Simulation summary

With r2SCAN+U, we obtain for Rb2CoF4 (space group I4/mmm, no. 139) a magnetization M of 0.0 μB/atom.
Experimentally, RbSm2CuSe4 (Cmcm) has a volume of 27.01 Å³/atom (diffraction). With r2SCAN, we obtain for RbSm2CuSe4 (space group Cmcm, no. 63) a V/N of 28 Å^3/atom.
Calculations on YMgRh4Bi2 (space group P4/mmm, no. 123) with r2SCAN yield a calculated energy band gap of 0.0 eV.
When KAlH4 (phase not stated) is measured, the density is 1.28 g/cm³ (experimental density, tetragonal). With HSE06, we obtain for KAlH4 (space group C2/c) a calculated direct band gap of 5.79 eV, a crystal density of 1.28 g/cm^3 and an E_hull (compound itself excluded from the hull) of 9 meV/atom.
Calculations on Li2SrCa2O4 (space group R-3m) with the RPA on formation and cohesion (on PBEsol's orbitals) yield a RPA-calculated E_form of -2.72 eV atom⁻¹ and an atomisation energy per atom within the random phase approximation (RPA) of 4.61 eV atom⁻¹.
When PrFeO3 (Pnma) is measured, the band gap is 1.99 eV (powder, diffuse reflectance). With HSE06, we obtain for orthorhombic PrFeO3 (remark: 4f levels left out) a calculated energy band gap of 3.6 eV.
With r2SCAN, we obtain for GaAlAs2 (space group P-4m2, no. 115) a calculated energy band gap of 1.6 eV.
With r2SCAN, we obtain for FeRuIr (space group P2/m, no. 10) a calculated energy band gap of 0.0 eV.